formula	space group	system	theory	remark	result	expt.
GeTiTe₃	R-3, #148	atomically thin sheet, 1 layer	rVV10	-	calculated band gap 0.00 eV	-
Ba₃HfTi₂O₉	P-3m1, #164	Ga_Ti center, 1 in 6	SCAN+rVV10	doubtful	net spin moment of the cell 1 μB	-
Rb₂K₄Tl₂SeCl₇	P1, #1	middle pair	r2SCAN	-	interaction energy of the pair (negative for attraction) -1.197 eV	-
Zn₂GeO₄	I-42d, #122	-	SevenNet-0 (machine-learned potential)	-	volume 12.6 Å³ per atom	Zn2GeO4 (R-3): volume = 13.41 Å³/atom (diffraction)